Task: estimate the SevenNet-l3i5 (machine-learned potential) result for TiSiO4 (P2, monoclinic) (-1.5% uniaxial deformation along [001]).
Answer: elastic strain energy 0.924 meV/atom and σ (uniaxial, tension positive) -0.896 GPa

Task: estimate the GGA-PBE result for cubic perovskite SrRuO3.
Answer: enthalpy of formation -1.75 eV per atom

Q: What does r²SCAN give for SnC3 (P-4m2, tetragonal)?
A: The computed Eg is 0.31 eV.

Q: What does r²SCAN give for IrCu3Al8 (C222, orthorhombic) (+3% equibiaxial strain in (001), other strain components zero)?
A: The DOS near EF (about ±0.4 eV) is 0.385 states/eV per atom and the direction-averaged in-plane stress σip (positive for tension) is 7.457 GPa.

Task: estimate the r²SCAN result for cristobalite-like BPO4 (+1% uniaxial deformation along [100]).
Answer: c-axis lattice parameter 6.636 angstrom, density ρ 2.754 g/cc, mean NN distance 1.474 angstrom and avg. transverse strain εT -0.006 %
As measured, unstrained BPO4 (high-cristobalite type, I-4) has a density of 2.76 g/cm³ (flotation). As measured, unstrained BPO4 (low-cristobalite type, I-4) has a = 4.345, c = 6.641 Å (298 K, powder XRD).

Task: estimate the PET-OMAD-S (machine-learned potential) result for Sr2YInTe5 (Cmc21, orthorhombic).
Answer: V/N 32.8 Å³ per atom

Q: What does vdW-DF give for HfZr3S8 (P-4m2, tetragonal)?
A: The enthalpy of formation is -1.59 eV per atom.

Q: What does MACE-MPA-0 (machine-learned potential) give for Hf2Ti3CN4 (R3m) (-1% biaxial strain in the (0001) plane)?
A: The V/N is 10.5 Å³ per atom.

Task: estimate the GGA-PBE result for CoPtPd2Si4 (Pm, monoclinic) (-0.75% uniaxial deformation along [001]).
Answer: DOS near EF (about ±0.2 eV) 0.267 states/eV per atom, elastic strain energy 0.428 meV/atom and σ (uniaxial, tension positive) -1.237 GPa

Q: What does DFT-LDA give for ScAl3O6 (Cm) (remark: doubtful: it includes the strain energy of another functional's geometry)?
A: The enthalpy of formation is -3.40 eV per atom.

Q: What does GGA-PBEsol give for Sc3InN4 (R-3m, rhombohedral) (+1.6% uniaxial deformation along [0001])?
A: The directionally averaged hole effective mass (harmonic mean) is 0.393 m0, the elastic strain energy is 3.169 meV/atom and the σ (uniaxial, tension positive) is 5.742 GPa.

Q: What does GGA-PBEsol give for Pt3In5Al (P3m1, trigonal)?
A: The DOS near EF (about ±0.2 eV) is 0.375 states/eV per atom.

Q: What does GGA-PBEsol give for Nb2MoRu3Si3 (Amm2, orthorhombic)?
A: The enthalpy of formation is -0.60 eV per atom.

Q: What does r²SCAN+rVV10 give for AlB7Sb8 (P-6m2) (remark: doubtful: it includes the strain energy of another functional's geometry)?
A: The enthalpy of formation is 0.86 eV per atom.

Q: What does MACE-MPA-0 (machine-learned potential) give for zinc-blende ZnS (F-43m)?
A: The Hill shear modulus is 31.00 GPa, the VRH Young's modulus is 81.17 GPa, the elastic stiffness coefficient c11 is 93.15 GPa, the elastic stiffness coefficient c12 is 59.76 GPa, the elastic stiffness coefficient c44 is 46.87 GPa and the Poisson's ratio νH in the Hill approximation is 0.309.
Measurements on ZnS (F-43m) find a shear modulus of 31.5 GPa (cubic), a Young's modulus of 74.5 GPa (Cleartran grade), a C11 of 104.6 GPa (single crystal, 300 K), a C12 of 64.6 GPa (sphalerite, single crystal, 298 K), a C44 of 44.83 GPa (zinc blende) and a Poisson's ratio of 0.32 (polycrystal, 298 K, multispectral grade, vapor deposited).

Task: estimate the SevenNet-l3i5 (machine-learned potential) result for LaBiSc2O6 (I-42m).
Answer: enthalpy of formation -2.86 eV per atom